DFT results

Q: What does r²SCAN give for orthorhombic CsPbBr3 in Pnma?
A: The V/N is 38.3 Å³ per atom.
In the lab, it shows a volume of 39.66 Å³/atom (293 K, diffraction).

Q: What does GGA-PBEsol give for Hf3SiNb2N6 in P-3m1 ([11-20] axis strained uniaxially by +1.5%)?
A: The V/N is 10.6 Å³ per atom.

Task: estimate the PET-OMat-S (machine-learned potential) result for Mg2CuGe in F-43m.
Answer: V/N 17.4 Å³ per atom

Task: estimate the r²SCAN result for SnSi11 in Pmm2.
Answer: V/N 21.1 Å³ per atom

Q: What does optB88-vdW give for ZrTa2N3 in P-3m1?
A: The V/N is 11.2 Å³ per atom.

Task: estimate the PET-OMat-S (machine-learned potential) result for Pb2Hg3S5 in I-4m2.
Answer: V/N 30.4 Å³ per atom

Q: What does MACE-MPA-0 (machine-learned potential) give for Sr7CaSn8O24 in Pm-3m?
A: The V/N is 13.8 Å³ per atom.

Q: What does GGA-PBE give for Na6NAs in P-6m2?
A: The V/N is 21.6 Å³ per atom.

Q: What does PET-MAD-S 1.6 (machine-learned potential) give for Ga3AsSb2 in I-4m2?
A: The V/N is 26.8 Å³ per atom.

Task: estimate the r²SCAN result for RbAlSiO4 in P63.
Answer: V/N 15.1 Å³ per atom

Task: estimate the GGA-PBEsol result for LaHO2 in P21/m (-3% isotropic strain within the (001) plane).
Answer: V/N 12.6 Å³ per atom

Q: What does PET-OMat-S (machine-learned potential) give for Mn3Ge in Pm-3m?
A: The V/N is 12.2 Å³ per atom.

Task: estimate the DFT-LDA result for L10 AuCu in P4/mmm.
Answer: V/N 13.8 Å³ per atom
Experiment gives it a volume of 14.39 Å³/atom (diffraction).

Task: estimate the r²SCAN result for ordered Mg0.5Cd0.5GaAlO4 in Imm2.
Answer: V/N 10.5 Å³ per atom

Task: estimate the CHGNet 0.3.0 (machine-learned potential) result for Pd4S5F3 in Imm2 (external pressure of 9 GPa).
Answer: V/N 15.6 Å³ per atom

Task: estimate the r²SCAN result for selenospinel CuRh2Se4 (-1.6% isotropic strain within the (001) plane).
Answer: V/N 19.3 Å³ per atom

Task: estimate the DFT-LDA result for WSnSe4 in Pmn21.
Answer: V/N 23.4 Å³ per atom

Q: What does GGA-PBEsol give for Mg2LiSc3In2 in P-4m2?
A: The V/N is 21.3 Å³ per atom.

Task: estimate the GGA-PBE result for FeAs2 in Pnnm.
Answer: V/N 15.3 Å³ per atom
In experiments on it, the volume is 15.24 Å³/atom (diffraction).

Task: estimate the r²SCAN result for MgAl2CGe in P3m1 ([0001] axis strained uniaxially by +1.2%).
Answer: V/N 15.4 Å³ per atom

Q: What does GGA-PBE give for cubic Li3Bi in Fm-3m?
A: The V/N is 18.9 Å³ per atom.

Task: estimate the PBE+U result for EuPd2Sb2 in P4/nmm.
Answer: V/N 23.7 Å³ per atom

Q: What does GGA-PBE give for CrRh3 in Pm-3m?
A: The V/N is 13.7 Å³ per atom.

Task: estimate the PET-OMat-S (machine-learned potential) result for zinc-blende SiGe in F-43m (at 2 GPa).
Answer: V/N 21.4 Å³ per atom

Q: What does rSCAN give for Ti3AlC in Pm-3m?
A: The V/N is 14.5 Å³ per atom.

Q: What does PBE+D3(BJ) give for SiC in P63/mmc?
A: The V/N is 15.9 Å³ per atom.
When SiC (R3m) is measured, the volume is 10.33 Å³/atom (diffraction).

Task: estimate the MACE-MPA-0 (machine-learned potential) result for Zr2AlC MAX phase in P63/mmc.
Answer: V/N 17.3 Å³ per atom

Task: estimate the SevenNet-l3i5 (machine-learned potential) result for MnVO3 in R3c.
Answer: V/N 10.8 Å³ per atom

Q: What does GFN1-xTB (tight binding) give for ordered Zr0.2Ti0.8N in Immm (external pressure of 1.5 GPa)?
A: The V/N is 9.3 Å³ per atom.

Q: What does PBE+D3(BJ) give for ordered HfS1.25Se0.75 in Cm (external pressure of 4 GPa)?
A: The V/N is 21.1 Å³ per atom.

Task: estimate the PBE+D3(BJ) result for ZrSnSe4 in P2/m.
Answer: V/N 25.2 Å³ per atom

Task: estimate the r²SCAN result for HfTaN2 in P4/nmm.
Answer: V/N 11.1 Å³ per atom